We ran MACE-MPA-0 (machine-learned potential) on RbYOSe (space group Pmm2) (remark: doubtful: it relaxed to a cell whose proportions differ from the given one's by over 8%; without LO-TO splitting) and found that its top optical phonon is 391 cm-1. We ran r2SCAN meta-GGA on rhombohedral AlInPSb (space group R3m) (+2% biaxial strain in the (0001) plane) (remark: without LO-TO splitting) and found that its top optical phonon is 411 cm-1. Experimentally, Ge (diamond, Fd-3m) has a highest zone-centre phonon of 300.7 cm⁻¹ (single crystal, 298 K, Raman scattering). When 4H-Ge is calculated with r2SCAN meta-GGA (remark: without LO-TO splitting), the top optical phonon is 300 cm-1. When Hg2CrGe2 (space group Imm2) is calculated with PET-OMat-S (machine-learned potential) (remark: without LO-TO splitting), the top optical phonon is 184 cm-1. When orthorhombic Al₅NP₄ (space group Imm2) is calculated with PBE+D3 (remark: without LO-TO splitting), the top optical phonon is 637 cm-1. When orthorhombic O₄SnTi (space group Cmmm) is calculated with DFT (PBEsol) (remark: without LO-TO splitting), the top optical phonon is 761 cm-1. We ran PET-OMat-S (machine-learned potential) on A15 Nb₃Pt (space group Pm3̄n) (at 6 GPa) (remark: without LO-TO splitting) and found that its top optical phonon is 307 cm-1. In the lab, unstrained O2Si (P42/mnm) shows a highest zone-centre phonon of 966.2 cm⁻¹ (Raman). We ran DFT (PBEsol) on cubic O₂Si (space group Fd3̄m) (-1% biaxial strain in the (111) plane) (remark: without LO-TO splitting) and found that its top optical phonon is 1209 cm-1. When trigonal Cd₂SSe (space group P3m1) is calculated with PET-MAD-S 1.6 (machine-learned potential) (remark: without LO-TO splitting), the top optical phonon is 290 cm-1. When tetragonal Bi₂GeSe₂Te₂ (space group I4̄m2) is calculated with SevenNet-l3i5 (machine-learned potential) (remark: without LO-TO splitting), the top optical phonon is 136 cm-1. When a sheet of Bi2S3 (+1% biaxial strain in its plane) is calculated with DFT (PBEsol) (remark: without LO-TO splitting), the top optical phonon is 287 cm-1. When unstrained CdTe (F-43m) is measured, the highest zone-centre phonon is 141 cm⁻¹ (Raman scattering). We ran Stillinger-Weber (force field) on hexagonal CdTe (space group P6₃mc) (+1.5% uniaxial strain along [1-100], other dimensions held) (remark: without LO-TO splitting) and found that its top optical phonon is 168 cm-1. We ran DFT (PBE) on cubic AgSc₂Sn (space group F4̄3m) (remark: without LO-TO splitting) and found that its top optical phonon is 175 cm-1. As measured, CuO (monoclinic tenorite, C2/c) at ambient pressure has a highest zone-centre phonon of 633.5 cm⁻¹ (powder, in situ Raman). When CuO (space group Fm-3m) (at 4 GPa) is calculated with DFT (PBE) (remark: without LO-TO splitting), the top optical phonon is 367 cm-1. When rhombohedral Cl₃Cr (space group R3̄) (on the lattice of CrBr3) is calculated with rVV10 (remark: without LO-TO splitting), the top optical phonon is 323 cm-1. We ran PET-MAD-S 1.6 (machine-learned potential) on cubic GePb (space group F4̄3m) (on the lattice of SnGe) (remark: without LO-TO splitting) and found that its top optical phonon is 218 cm-1. When orthorhombic Ge₂SiSn (space group Pmm2) (at 3 GPa) is calculated with DFT (PBE) (remark: without LO-TO splitting), the top optical phonon is 367 cm-1. In the lab, ClLi (Fm-3m) shows a highest zone-centre phonon of 201 cm⁻¹ (film, far-infrared transmission). When rock-salt ClLi (space group Fm3̄m) (+2% biaxial strain in the (001) plane, other dimensions held) is calculated with PET-MAD-S 1.6 (machine-learned potential) (remark: without LO-TO splitting), the top optical phonon is 196 cm-1. We ran DFT (PBE) on trigonal FeMn₂ (space group P3̄m1) (remark: doubtful; without LO-TO splitting) and found that its top optical phonon is 277 cm-1. We ran DFT (PBE) on monoclinic AsSSe₂Tl₃ (space group Cm) (-0.8% uniaxial strain along [001]) (remark: without LO-TO splitting) and found that its top optical phonon is 327 cm-1. We ran DFT (PBEsol) on an ultrathin sheet of BiSbSe₃ (+1% biaxial strain in its plane) (remark: without LO-TO splitting) and found that its top optical phonon is 195 cm-1. We ran PET-OMAD-S (machine-learned potential) on hexagonal CSSn₂ (space group P6₃/mmc) (remark: without LO-TO splitting) and found that its top optical phonon is 289 cm-1. We ran GFN1-xTB (tight binding) on trigonal AlAsB₃P₃ (space group P3m1) (remark: without LO-TO splitting) and found that its top optical phonon is 701 cm-1. When unstrained InO4Ta (P2/c) is measured, the highest zone-centre phonon is 829 cm⁻¹ (powder, Raman scattering). We ran r2SCAN meta-GGA on monoclinic InO₄Ta (space group P2/c) (on the lattice of GdTaO4) (remark: without LO-TO splitting) and found that its top optical phonon is 784 cm-1. In the lab, unstrained O2Ti (anatase, I41/amd) shows a highest zone-centre phonon of 639 cm⁻¹ (powder, Raman). We ran rigid-ion Morse (force field) on anatase O₂Ti (+1% uniaxial strain along [001]) (remark: without LO-TO splitting) and found that its top optical phonon is 777 cm-1. When orthorhombic Rb₂S₃ (space group Cmc2₁) is calculated with PET-MAD-S 1.6 (machine-learned potential) (remark: without LO-TO splitting), the top optical phonon is 460 cm-1. When a sheet of MoS2 (+2.4% biaxial strain in its plane) is calculated with non-SCC DFTB+LJ (tight binding) (remark: without LO-TO splitting), the top optical phonon is 705 cm-1. Experiment gives Bi2Se3 (R-3m) a highest zone-centre phonon of 174.5 cm⁻¹ (single crystal, Raman scattering). We ran rev-vdW-DF2 on alpha-Bi₂Se₃ (remark: without LO-TO splitting) and found that its top optical phonon is 175 cm-1. When monoclinic PtTe₄W (space group P2/m) is calculated with rVV10 (remark: without LO-TO splitting), the top optical phonon is 175 cm-1. When monoclinic Nb₃P₄Ta (space group C2) (-1.5% biaxial strain in the (001) plane) is calculated with DFT (PBEsol) (remark: without LO-TO splitting), the top optical phonon is 433 cm-1. We ran PET-MAD-S 1.6 (machine-learned potential) on rhombohedral KO₂Sc (space group R3̄m) (-1.5% uniaxial strain along [1-100]) (remark: without LO-TO splitting) and found that its top optical phonon is 522 cm-1. When Nb2Ta3C5 (space group R3m) is calculated with PET-OMAD-S (machine-learned potential) (remark: without LO-TO splitting), the top optical phonon is 683 cm-1.